Calculated properties

DFT-PBEsol run on monoclinic BaLaZn2Si2 (C2/m) finished: volume = 23.7 Å³/atom
DFT (r2SCAN) run on rhombohedral BaYTe2 (R-3m) finished: volume = 35.3 Å³/atom
MACE-MPA-0+D3(BJ) (machine-learned potential) run on rhombohedral CsCu2BiCl6 (R-3), under 1.5 GPa pressure finished: volume = 30.4 Å³/atom
DFT (r2SCAN) run on Pt5Zn (C2/m) finished: volume = 15.0 Å³/atom
PET-OMat-S (machine-learned potential) run on rhombohedral KRhF6 (R-3) (remark: doubtful) finished: volume = 15.9 Å³/atom
SevenNet-0+D3(BJ) (machine-learned potential) run on rhombohedral In7PAs6 (R3m), uniaxial [11-20] strain of -2% finished: volume = 27.7 Å³/atom
rev-vdW-DF2 run on trigonal Se (P3121), at 4 GPa finished: volume = 22.5 Å³/atom [observed: Se (P3221) at ambient pressure: volume = 27.10 Å³/atom (diffraction)]
hybrid DFT (HSE06) run on orthorhombic Mg4MoTeO10 (Amm2) finished: volume = 12.0 Å³/atom